MACE-MPA-0 (machine-learned potential) gives RuO2 (I41/amd) an E − E(Pa$\bar{3}$) of 65.49 meV per atom. PBEsol gives OsSe2 (Pa-3) (-1.2% biaxial strain in the (001) plane) a ρ of 11.23 g/cc, a mean nearest-neighbour distance of 2.447 Å, a minimum first-shell coordination distance d$_{min}$ of Os of 2.447 Å, a longest center-to-vertex distance in the Os coordination polyhedron of 2.465 Å and an ε$_{⊥}$ (normal to the (001) plane) of 0.521 %. MACE-MPA-0 (machine-learned potential) gives breithauptite (NiSb) (+2% biaxial strain in the (0001) plane) an average volume per atom of 18.2 Å³ per atom. Experiment gives unstrained NiSb (P63/mmc) a volume of 17.28 Å³/atom (diffraction). PBE predicts that MgO (Fm-3m) (-1.6% biaxial strain in the (111) plane) has a min. optical phonon freq. at Γ (imag. as negative) of 396.3 cm-1, a mean electronic dielectric constant ε$_{∞}$ of 3.131, a mean long-wavelength refractive index of 1.769 and a birefringence n$_{∥}$ − n$_{⊥}$ relative to the optic axis of 0.010. When unstrained MgO (Fm-3m) is measured, the electronic permittivity is 2.95 (table mostly at 300 K) and the refractive index is 1.7 (approximate). GFN1-xTB (tight binding) gives rutile TiO$_{2}$ (P4$_{2}$/mnm) (+1% biaxial strain in the (001) plane) (remark: without LO-TO splitting) a highest phonon wavenumber at q = 0 (without LO–TO splitting) of 649 cm-1. Experiment gives unstrained TiO2 (rutile, P42/mnm) a highest zone-centre phonon of 826 cm⁻¹ (Raman). LDA gives Pb$_{2}$ZnSeTe$_{2}$ (P3m1) (at 3 GPa) an average volume per atom of 25.9 Å³ per atom. revPBE gives ordered Cd$_{0.4}$Zn$_{0.6}$Se$_{0.8}$Te$_{0.2}$ (Imm2) (-1.5% biaxial strain in the (001) plane) a calculated bandgap energy of 0.47 eV. HSE06@PBE gives an isolated sheet of ZrPtS$_{2}$Se$_{2}$ (+0.8% biaxial strain in its plane) a calculated direct band gap of 1.839 eV. PBEsol gives PbZnSe2 (P63mc) a mean electronic dielectric constant ε$_{∞}$ of 8.775, a mean long-wavelength refractive index of 2.962 and a min. optical phonon freq. at Γ (imag. as negative) of -25.53 cm-1. GFN1-xTB (tight binding) gives ordered Si$_{0.5}$Sn$_{0.5}$ (Fm$\bar{3}$m) an E − E(Amm2) of 217.2 meV per atom. PBEsol gives BaTiO3 (Cmcm) (at 4 GPa) an average volume per atom of 12.6 Å³ per atom. Measurements on BaTiO3 (R3m) at ambient pressure find a volume of 12.83 Å³/atom (diffraction). PBE predicts that TiNbO4 (Cmmm) has an average volume per atom of 11.4 Å³ per atom. r²SCAN predicts that Fe$_{6}$CoPt (P4/mmm) (+1% biaxial strain in the (001) plane) has a density of states within about 0.2 eV of the Fermi energy of 0.399 states/eV per atom, an electron spin polarization in an energy window around E$_{F}$ of -34.84 % and a largest on-site spin moment of 2.949 μ_B. SevenNet-0 (machine-learned potential) gives ScAlO3 (R-3) a min. optical phonon freq. at Γ (imag. as negative) of 219.6 cm-1. revPBE predicts that a sheet of HfZrS2Se2 (+1% biaxial strain in its plane) has a valence band maximum below the vacuum level of 5.85 eV. PBE+D3(BJ) predicts that AgO$_{4}$I (I$\bar{4}$2m) (-1% biaxial strain in the (001) plane) has an a-axis lattice constant of 5.168 Å, a lattice parameter c of 7.214 Å, a ρ of 5.151 g/cc, a mean nearest-neighbour distance of 1.910 Å, a minimum first-shell coordination distance d$_{min}$ of O of 1.810 Å and a longest center-to-vertex distance in the O coordination polyhedron of 1.810 Å. Experiment gives unstrained AgO4I (I41/a) a density of 5.57 g/cm³.